Formula	Symmetry	System	Theory	Volume [Å³ per atom]	experimental value
AlIn3O6	R3	-	PBE+D3(BJ)	12	-
Ba2BiO6Sc	Fm-3m	P4/mmm order with 100% unlike pairs	DFT-PBEsol	15	-
MoReS4	P-3m1	-	PBE+D3(BJ)	17	-
potassium niobate	Amm2	-	PET-OMAD-S+D3(BJ) (machine-learned potential)	13	volume 12.94 Å³/atom (diffraction)
AlCuLa4O8	C2/m	-	DFT-PBEsol	13	-
rock-salt AgBr	Fm-3m	-	DFT (r2SCAN)	24	volume 24.04 Å³/atom (diffraction)
Cd2Pb3S4Se	R3m	-	DFT-PBE	25	-
InNTi2 MAX phase	-	at 6 GPa	SevenNet-l3i5 (machine-learned potential)	14	-